DFT results

crystal, space group, system, method, remark, result, measured
Na2MgZrSeS3, C2/m, "C2/m chemical order, 44% hetero-pairs", HSE06, -, density 3.352 g/cm³; mean distance to the nearest neighbour 2.653 Å; lattice constant a 13.12 Å; lattice constant b 7.626 Å; lattice constant c 7.978 Å; β of the conventional cell 123.3 °, -
Pd (palladium), -, -, LDA, -, volume 14 Å³ per atom, volume 14.71 Å³/atom (diffraction)
InAl3As2P2, P3m1, -, r2SCAN, -, volume 23 Å³ per atom, -
Zr2Sn2S7Se, P3m1, -, PET-OMAD-S+D3(BJ) (machine-learned potential), -, elastic constant C44 16.70 GPa; Poisson's ratio (Hill average) 0.241, -
Sc2NiIn8, P4/mmm, -, SG4, -, density of states within about 0.4 eV of the Fermi level 0.416 states/eV per atom, -
PdAu2Zn5, I4/mmm, at 12 GPa, r2SCAN, -, volume 14 Å³ per atom, -
C6H4S4, P-1, at 2 GPa, r²SCAN+D3(BJ), -, lowest optical phonon at the zone centre (negative if imaginary) 33.52 cm⁻¹, -
Sc3BiSe2, Immm, on the lattice of Sc3BiTe2, r2SCAN, -, density of states within about 0.2 eV of the Fermi level 0.701 states/eV per atom, -
SeO2 (selenium dioxide), Aea2, -, MGGAC, doubtful, hole mass (harmonic mean over directions) 1.777 m_e, -
YAu2Zn5, Immm, ε_biax = +1.5% in the (001) plane, r²SCAN-L, -, density of states within about 0.2 eV of the Fermi level 0.378 states/eV per atom, -
beta-beryllium oxide, -, uniaxially strained by -3% along [100], r²SCAN-L, -, "hole mass (harmonic mean over directions) 1.931 m_e; energy relative to the unstrained cell 5.920 meV/atom; uniaxial stress, positive in tension -8.281 GPa", -
Mo3Co3Ag, R3m, pressure: 8 GPa, PBEsol, -, net magnetic moment 0.2 μB per atom, -